First-principles data

Sc3Ni4Sb4 (space group #121) by PBE → net magnetization 0.00 μB/atom
γ-P3N5 by PBE → incompressibility 127 GPa [lab value: bulk modulus 116 GPa (powder, synchrotron XRD in a diamond anvil cell to 32.6 GPa)]
BaInGa (space group #194) by r²SCAN → volume per atom 32.6 Å³ per atom
BaFe2O4 (space group Pc) by r2SCAN+U → heat of formation -2.10 eV per atom
CsNiFeF6 (space group #115) by r2SCAN+U → current spin polarization P (maximized over direction) 0.0 %, maximum altermagnetic spin splitting 0.00 eV, average AM spin splitting 0.000 eV, energy by which the lowest altermagnetic ordering is favored over its best non-AM competitor 0.0 meV per magnetic atom
GdBe2Si2 (space group #139) by r²SCAN → incompressibility 100 GPa
Eu3(PO4)2 (space group #166) by PBE → net magnetization 1.62 μB/atom
Na3PaSe4 (space group P2/c) by r2SCAN+rVV10 → shear elastic modulus 19 GPa, E-modulus 48 GPa
Sc3Zr3C2S4 (space group P-6m2) by r²SCAN → heat of formation -1.68 eV per atom
Rb2LiWCl6 (space group #123) by r2SCAN+U+rVV10 → maximum local magnetic moment 1.86 μ_B, spontaneous magnetization 0.00 T, energy by which FM order is favored over the best competing order -94 meV per magnetic atom
Co2Hf5O12 (space group C2/m) by PBE → density ρ 7.88 g/cm³, formation energy ΔE_cp relative to the most competing phases 127 meV/atom, cohesive energy (E_coh) 6.99 eV per atom
LiLuS2 (space group #166) by HSE06 → calculated smallest direct gap 4.21 eV